Calculated properties

TiHfN2 (I41/amd) by PBEsol with the coupling to phonons → electronic heat capacity coefficient γel 6.65 mJ/(mol K²)
Na3Dy2B3O9 (Amm2) by r2SCAN meta-GGA → ε∞ 2.99, lowest optical phonon frequency at Γ -63 1/cm, highest phonon frequency at Γ with the non-analytical term correction 1411 1/cm
Ti3CO (P3m1) by r2SCAN meta-GGA → mass density 4.92 g cm⁻³, cohesive energy 6.43 eV per atom, N(EF) 0.527 per eV per atom
K8OF3 (R-3m) by r²SCAN+rVV10, from the optical spectrum → intraband plasma frequency 2.51 eV
NaBrO2 (C2/c) by r2SCAN meta-GGA → net magnetization 0.00 μB per atom
delafossite CuRhO2 (R-3m) by DD-r²SCANH with spin-orbit coupling → calculated Eg 1.89 eV; vs experiment: optical gap 1.9 eV (roughly, at an unstated temperature, by diffuse reflectance, on a powder)
zirconium monophosphide (R3m) by r2SCAN meta-GGA → mass density 5.42 g cm⁻³, cohesive energy 6.05 eV per atom, N(EF) 0.215 per eV per atom; vs experiment: ZrP (α, Fm-3m): density 5.43 g/cm³ (X-ray)
BaLiBr3 (Cmcm) by r2SCAN meta-GGA → ε∞ 3.41
VCuLi2S4 (P-42m) by DD-r²SCANH with spin-orbit coupling → calculated Eg 3.19 eV
AlLa2CaN (P4/mmm) by r2SCAN meta-GGA → heat of formation -0.84 eV per atom
CoNaSe2 (P-3m1) by HSE06 hybrid DFT → calculated minimum vertical gap between the valence and conduction bands 1.98 eV
barium dichloride (P4/nmm) by r2SCAN meta-GGA → heat of formation -2.90 eV per atom; vs experiment: BaCl2 (Pnma): formation enthalpy -2.954 eV/atom (298 K)
Pt2RbS3 (R-3m) by r2SCAN meta-GGA → V/N 24.5 Å³ per atom
BaP2TeO8 (C2/m) by r2SCAN meta-GGA → highest zone-centre vibrational wavenumber excluding the longitudinal-optical (LO) shift 1171 1/cm
wurtzite cobalt monoxide by r2SCAN meta-GGA → mass density 5.40 g cm⁻³, cohesive energy 4.89 eV per atom; vs experiment: CoO (Fm-3m): density 6.44 g/cm³ (single crystal, 298 K), cohesive energy 911.8 kJ/mol, or 4.725 eV per atom (298.15 K, atomisation enthalpy at 298 K)
BiCs3O4 (Pnma) by r²SCAN+rVV10 (remark: without LO-TO splitting) → highest Γ-point phonon frequency 643 1/cm
AgLiO (Cmme) by r2SCAN meta-GGA → me* 1.25 m0
NiNb4Si (I422) by r2SCAN meta-GGA → heat of formation -0.44 eV per atom
ZnRb2F6 (Fm-3m) by r2SCAN meta-GGA → net magnetization 0.00 μB per atom
CaC (Immm) by r2SCAN meta-GGA → heat of formation -0.08 eV per atom
CuTlCsI3 (Cmcm), non-spin-polarized by r²SCAN+rVV10 → V/N 40.0 Å³ per atom
HgICl (Pmm2) by HSE06+D3 → calculated Eg 1.90 eV
TiNiBa2O5 (P4/mmm), non-spin-polarized by r²SCAN+rVV10 → heat of formation -2.83 eV per atom
Tl2I3O3 (Cm) by r²SCAN+rVV10 → net magnetization 0.00 μB per atom
CaB2S4 (R3c) by r2SCAN meta-GGA → V/N 20.6 Å³ per atom
Hg3AuCaCs (P21/m) by r2SCAN meta-GGA → mass density 8.47 g cm⁻³, formation energy with respect to competing phases 39 meV per atom, cohesive energy 1.71 eV per atom, N(EF) 0.54 per eV per atom
YRh2 (Fd-3m) by r2SCAN meta-GGA → ω_log 14.2 meV, electron–phonon coupling constant times mean square phonon energy in r2SCAN 77 meV²
Al3Mg2Ge4 (P-3m1) by r2SCAN meta-GGA → net magnetization 0.00 μB per atom
In4Sn (R-3m) by r²SCAN+rVV10 → V/N 26.0 Å³ per atom
PdAsS (Pmn21) by r2SCAN meta-GGA → V/N 18.5 Å³ per atom; vs experiment: PdAsS (P213): volume 17.56 Å³/atom (diffraction)
PtPdSr6 (R-3) by r²SCAN, for the best-conducting or the mean polarisation → Epl of the lowest plasmon mode (best-conducting or average polarization) 5.22 eV
PbAgCs2Br2Cl4 (I4/mmm) by linear response in r²SCAN → λ 0.42